Formula; Symmetry; System; lab value; Theory; Calculated E_gap [eV]
Cs2Zn3N2S; #191; -; -; HSE06@PBE; 0.99
Li2MnCl4; Fmmm; -; -; GGA-PBE; 2.41
2H-ZnS; -; starting prototype: wurtzite; band gap = 3.87 eV; HSE; 3.30
Sr2InVO6; Fm-3m; +2.25% shear strain between [110] and [001]; -; DFT-LDA; 1.58
TaVS5; #107; at 3 GPa; -; rev-vdW-DF2; 0.00
RuMo; #187; at the lattice parameters of RuIr; unstrained Mo0.5Ru0.5 (alloy): band gap = 0 eV (a metal, no gap); GGA-PBE; 0.00
SnS2; #122; -; SnS2 (hexagonal, P-3m1): band gap = 2.3 eV; HSE06@PBE; 2.58
Ga2AlPAs2; Imm2; -0.5% biaxial strain in the (001) plane; -; GGA-PBE; 1.09
BaGdSi4; #71; -1% (010) biaxial strain; -; GGA-PBEsol; 0.00
rock-salt RbCl; Fm-3m; +3% biaxial strain in the (001) plane, other dimensions held; unstrained RbCl (Fm-3m): band gap = 8.3 eV; HSE; 6.05
InBNP; #160; -; -; HSE; 0.89
tetragonal BaTiO3; P4mm; -0.5% biaxial strain in the (100) plane; BaTiO3 (P4mm): band gap = 3.2 eV (undoped); DFT-LDA; 1.78
Sr3SeTe2; P-6m2; on the lattice of Ca3SeTe2; -; HSE; 2.40
CoMnBr4; -; isolated sheet; -; optB86b-vdW; 0.00
In3GaAlP5; #44; +3.6% shear, axes [100] and [010]; -; GGA-PBEsol; 1.00
LaYO3; P-3m1; -; -; AM05; 3.92
InVO4; #141; -; -; GGA-PBE; 2.29
VMoSeTe3; #164; at the lattice parameters of WMoSeTe3; -; RPBE; 0.00
HfZrO4; #11; -; -; HSE06@PBE; 6.24
Ti3InN4; #221; -; -; PBE+rVV10L; 0.00
SnCdO2; P4mm; on the lattice of SnZnO2; -; PBE+D3; 0.44
CsCl-type CsBr; Pm-3m; -; band gap = 7.3 eV (CsCl type, mostly low-temperature values); GGA-PBE; 4.42
TiWO5; I4mm; at 16 GPa; -; GGA-PBEsol; 1.02
BaCaZr2O6; #44; ε_[100] = -0.75%, uniaxial; -; GGA-PBE; 3.70